Ni8Ge3Si5 (Pm)
functional: GGA-PBE
remark: doubtful: it includes the strain energy of another functional's geometry
ΔEf: -0.4 eV per atom

Ti2SiGeO8 (Imm2)
functional: GGA-PBEsol
ΔEf: -2.6 eV per atom

N₃NbZr₂ (P6̄m2)
functional: GGA-PBE
D_calc: 7.448 g/cm³
average nearest-neighbor distance: 2.267 Å
lattice parameter a: 3.061 Å
unit-cell parameter c: 8.717 Å
⟨dNN⟩ (Zr site, 6-fold coordination): 2.313 Å

CSi₂ (P3̄m1), ε = +1.5% along [112̄0], all other strain components zero
functional: GGA-PBE
density of states N(E) averaged over approximately EF ± 0.2 eV: 0.207 states/eV per atom

B₂Co₃Zr (P6/mmm)
functional: DFT-LDA
density of states N(E) averaged over approximately EF ± 0.2 eV: 0.523 states/eV per atom

Pb₇Sn (P3m1)
functional: GGA-PBEsol
K0: 31 GPa

InVP2Br2 (Pm)
functional: DFT-LDA
remark: doubtful: the gap is so narrow that the bands may be crossed or inverted
calculated electronic band gap: 0.1 eV

CdZn3 (Pmm2), -1.6% uniaxial strain along [010]
functional: MACE-MPA-0 (machine-learned potential)
E_strained − E_unstrained: 0.484 meV per atom
uniaxial stress (tension positive): -0.593 GPa

Al₂LaO₆Sc (P4/mmm), external pressure of 20 GPa
functional: GGA-PBE
effective mass of electrons: 0.73 m_0

ordered Ga₀.₈Al₀.₂As (I4̄)
functional: PET-MAD-S 1.6+D3(BJ) (machine-learned potential)
lowest zone-centre optic mode frequency (negative when imaginary): 92.02 cm-1

Cs₂I₆InK (Fm3̄m), +2.4% (001) biaxial strain, out-of-plane dimension fixed
functional: GGA-PBEsol
remark: doubtful
hole conductivity effective mass (directional harmonic mean): 1.196 m_0

Na₂O₆SnW (R3̄)
functional: PET-OMAD-S (machine-learned potential)
lowest zone-centre optic mode frequency (negative when imaginary): 60.02 cm-1

Br₆Cs₃Lu (Fm3̄m), external pressure of 1.5 GPa
functional: GGA-PBEsol
lattice parameter a: 11.74 Å
D_calc: 4.327 g/cm³
average nearest-neighbor distance: 3.022 Å
⟨dNN⟩ (Lu site, 6-fold coordination): 2.673 Å

CoIr₂Ru (C2/m), (001) biaxial strain, ε = -0.8%
functional: BLYP
density of states N(E) averaged over approximately EF ± 0.2 eV: 1.182 states/eV per atom
Fermi-surface average of vF: 4.223 10⁵ m/s
spin polarisation near the Fermi level: -3.98 %
maximum atom-resolved spin moment: 1.034 Bohr magnetons

D019 YAl3 (P63/mmc)
functional: GGA-PBEsol
cell volume per atom: 19 Å³/atom

IrMoPtW (Pmm2), -1% [001] uniaxial strain
functional: r²SCAN
lattice parameter a: 2.763 Å
b-axis lattice constant: 4.479 Å
unit-cell parameter c: 4.831 Å
D_calc: 18.53 g/cm³
average nearest-neighbor distance: 2.744 Å
min. Mo–1NN distance: 2.740 Å

Pd (Fm-3m)
functional: PET-OMAD-S (machine-learned potential)
cell volume per atom: 15 Å³/atom
measured: volume 14.75 Å³/atom (diffraction)

Ba₄HfO₁₂Sn₃ (Im3̄m)
functional: SevenNet-0 (machine-learned potential)
ΔEf: -2.5 eV per atom

Mo₂S₂SeTe (P3m1)
functional: HSE
calculated min. direct gap: 0.933 eV

MnVSi2 (P21)
functional: MACE-MPA-0 (machine-learned potential)
Hill shear modulus: 77.21 GPa
Young's modulus (Voigt–Reuss–Hill average): 196.0 GPa

C₅Ta₈ (R3̄m)
functional: MACE-MPA-0 (machine-learned potential)
elastic stiffness c44: 71.25 GPa
VRH Poisson's ratio: 0.331
longitudinal wave velocity of the polycrystalline aggregate: 5.291 km/s
polycrystalline transverse sound velocity: 2.662 km/s
Debye temperature ΘD from the average sound velocity: 378.0 K

monoclinic BaBiO₃ (C2/m), +1% [010] uniaxial strain
functional: PET-OMAD-S (machine-learned potential)
E_strained − E_unstrained: 0.628 meV per atom
uniaxial stress (tension positive): 1.246 GPa

2H-SSeW
functional: GGA-PBEsol
remark: doubtful: it includes the strain energy of another functional's geometry
ΔEf: -0.8 eV per atom

MoSSe (P6̄m2), (0001) biaxial strain, ε = +0.75%
functional: PBE+D3(BJ)
calculated electronic band gap: 0.4 eV
measured: MoSSe (P3m1): band gap 1.96 eV (film, 1 layer, 13 K, scanning tunnelling spectroscopy)

tetragonal O₃SrTi (I4/mcm)
functional: GGA-PBE
calculated min. direct gap: 1.885 eV
measured: band gap 3.26 eV (perovskite, single crystal, 3 K, optical absorption)

MoReSe₄ (P6̄m2)
functional: PBE+D3(BJ)
D_calc: 8.559 g/cm³
average nearest-neighbor distance: 2.525 Å
lattice parameter a: 3.255 Å
unit-cell parameter c: 12.64 Å
⟨dNN⟩ (Mo site, 6-fold coordination): 2.524 Å

S₃Sb₂, free-standing 2D crystal, biaxial strain ε∥ = +1.5%
functional: GGA-PBEsol
VBM depth below vacuum: 5.4 eV

ordered TiSi₀.₇₅Ge₀.₂₅ (P2/m)
functional: PET-OMAD-S (machine-learned potential)
cell volume per atom: 14 Å³/atom

ordered In₀.₅Al₀.₅P (P4̄m2), +2.4% [001] uniaxial strain
functional: GW (G0W0 from PBE)
calculated min. direct gap: 2.397 eV
measured: In0.5Al0.5P (alloy, F-43m): smallest direct gap 2.61 eV (film, 6e+17 carriers per cm³, p-type cladding layer in laser structure, photoreflectance)

LiN₂Ta (R3̄m)
functional: TPSS
calculated electronic band gap: 1.4 eV

Ag₂Se (Pn3̄m)
functional: HSE
calculated electronic band gap: 2.7 eV
measured: Ag2Se (β, orthorhombic, P212121): band gap 0.15 eV (bulk)

Hf₃SSe₅ (R3), (0001) biaxial strain, ε = +0.5%
functional: rev-vdW-DF2
hole conductivity effective mass (directional harmonic mean): 0.511 m_0
E_strained − E_unstrained: 0.478 meV per atom
mean in-plane stress (negative in compression): 0.694 GPa